DFT results

HfTaSi₂C₄ (P3m1)
functional: r2SCAN
lattice parameter a: 3.271 angstrom
cell parameter along the c axis: 10.93 angstrom
volumetric mass density: 7.603 g cm⁻³
average nearest-neighbor distance: 1.968 angstrom

LaO₂ (C2/m)
functional: PBEsol
lattice parameter a: 6.747 angstrom
length of lattice vector b: 4.094 angstrom
cell parameter along the c axis: 6.606 angstrom
volumetric mass density: 6.278 g cm⁻³
average nearest-neighbor distance: 2.085 angstrom
conventional unit-cell parameter β: 97.68 °

InAl₂As₂P (Cm)
functional: HSE06
lattice parameter a: 7.031 angstrom
length of lattice vector b: 4.063 angstrom
cell parameter along the c axis: 9.999 angstrom
volumetric mass density: 4.065 g cm⁻³
average nearest-neighbor distance: 2.467 angstrom
average distance d_avg from Al to the 4 nearest atoms: 2.460 angstrom

MgSnTe₂ (R3̄m), at 1.5 gigapascals
functional: r2SCAN
lattice parameter a: 4.318 angstrom
cell parameter along the c axis: 42.51 angstrom
volumetric mass density: 5.779 g cm⁻³
average nearest-neighbor distance: 3.031 angstrom
minimum first-shell distance around Te: 2.972 angstrom
largest Te–ligand distance in the first coordination shell: 3.151 angstrom

Zr₄CuRh (P4/mmm)
functional: r2SCAN
lattice parameter a: 3.268 angstrom
cell parameter along the c axis: 10.89 angstrom
volumetric mass density: 7.584 g cm⁻³
average nearest-neighbor distance: 2.856 angstrom
average distance d_avg from Cu to the 8 nearest atoms: 2.873 angstrom

TiAg2 (P6/mmm)
functional: r2SCAN
lattice parameter a: 4.663 angstrom
cell parameter along the c axis: 2.705 angstrom
volumetric mass density: 8.595 g cm⁻³
average nearest-neighbor distance: 2.696 angstrom

dimolybdenum nitride (R3̄m), at 2 gigapascals
functional: r2SCAN
lattice parameter a: 2.874 angstrom
cell parameter along the c axis: 14.95 angstrom
volumetric mass density: 9.592 g cm⁻³
average nearest-neighbor distance: 2.141 angstrom
minimum first-shell distance around N: 2.141 angstrom
largest N–ligand distance in the first coordination shell: 2.141 angstrom
measured: Mo2N (phase not stated) at ambient pressure: density = 9.46 g/cm³

cesium potassium antimonide (Fm3̄m)
functional: r2SCAN
lattice parameter a: 8.647 angstrom
volumetric mass density: 3.420 g cm⁻³
average nearest-neighbor distance: 3.744 angstrom
measured: a = 8.61 Å (DO3 type, cubic)

GaAl₂NP₂ (Cm)
functional: r2SCAN
lattice parameter a: 12.02 angstrom
length of lattice vector b: 3.589 angstrom
cell parameter along the c axis: 5.062 angstrom
volumetric mass density: 3.341 g cm⁻³
average nearest-neighbor distance: 2.075 angstrom
conventional unit-cell parameter β: 114.7 °

AgIn₂AsTe₂ (I4̄m2)
functional: r2SCAN
lattice parameter a: 4.454 angstrom
cell parameter along the c axis: 19.41 angstrom
volumetric mass density: 5.756 g cm⁻³
average nearest-neighbor distance: 2.723 angstrom

WC-type niobium nitride
functional: PBEsol
lattice parameter a: 2.935 angstrom
cell parameter along the c axis: 2.857 angstrom
volumetric mass density: 8.331 g cm⁻³
average nearest-neighbor distance: 2.216 angstrom
measured: a = 2.95, c = 2.772 Å (WC type, N-deficient, NbN0.80-NbN0.90); NbN (phase not stated): density = 8470 kg/m³

lonsdaleite germanium, +0.8% equibiaxial strain in (0001)
functional: r2SCAN
lattice parameter a: 4.027 angstrom
cell parameter along the c axis: 6.581 angstrom
volumetric mass density: 5.219 g cm⁻³
average nearest-neighbor distance: 2.465 angstrom
minimum first-shell distance around Ge: 2.465 angstrom
largest Ge–ligand distance in the first coordination shell: 2.470 angstrom
measured: Ge (P63/mmc): a = 3.986, c = 6.577 Å (nanostructure, synchrotron X-ray diffraction); unstrained Ge (cubic, Fd-3m): density = 5.323 g/cm³ (298 K)

ZnAlAsS (R3m)
functional: r2SCAN
lattice parameter a: 3.932 angstrom
cell parameter along the c axis: 19.07 angstrom
volumetric mass density: 3.890 g cm⁻³
average nearest-neighbor distance: 2.360 angstrom
minimum first-shell distance around Al: 2.308 angstrom
largest Al–ligand distance in the first coordination shell: 2.412 angstrom

TiPt₂Se₄Te₂ (P3̄m1)
functional: r2SCAN+rVV10
lattice parameter a: 3.792 angstrom
cell parameter along the c axis: 16.69 angstrom
volumetric mass density: 8.060 g cm⁻³
average nearest-neighbor distance: 2.587 angstrom

BaCaZnIn (F4̄3m)
functional: r2SCAN
lattice parameter a: 7.985 angstrom
volumetric mass density: 4.665 g cm⁻³
average nearest-neighbor distance: 3.458 angstrom

CsVS₂ (C2/c), [010] axis strained uniaxially by -3%
functional: PBEsol
lattice parameter a: 7.412 angstrom
length of lattice vector b: 11.89 angstrom
cell parameter along the c axis: 5.542 angstrom
volumetric mass density: 3.621 g cm⁻³
average nearest-neighbor distance: 2.544 angstrom
minimum first-shell distance around S: 2.221 angstrom